DFT results

rev-vdW-DF2 gives 1T'-TaTe<sub>2</sub> (C2/m) a volume of 26.4 Å³/atom. In experiments on TaTe2 (C2/m), the volume is 26.32 Å³/atom (diffraction).
PBEsol predicts that Cd2Zn3Se3Te2 (R3m) (at 1.5 GPa) has a volume of 26.2 Å³/atom.